First-principles data

ordered In₀.₅Al₀.₅P (space group P-4m2, No. 115) by r²SCAN → calculated bandgap 1.76 eV [measured: In0.5Al0.5P (zincblende random alloy, F-43m): smallest direct gap = 2.6 eV (film, low-temperature optical absorption)]
NaAlSSe(11-20) surface (space group R3m, No. 160), 9.0 Å thick layer by PBE0@PBE → calculated bandgap 3.64 eV